Simulation summary

delafossite copper gallium oxide by r2SCAN+rVV10 → volume 10.8 Å3/atom; vs measured: volume = 11.32 Å³/atom (diffraction)
ordered In0.25Ga0.75P0.5Sb0.5 in Pm, -3% [100] uniaxial strain by HSE06 (remark: without LO-TO splitting) → highest optical phonon frequency at Γ 353 cm-1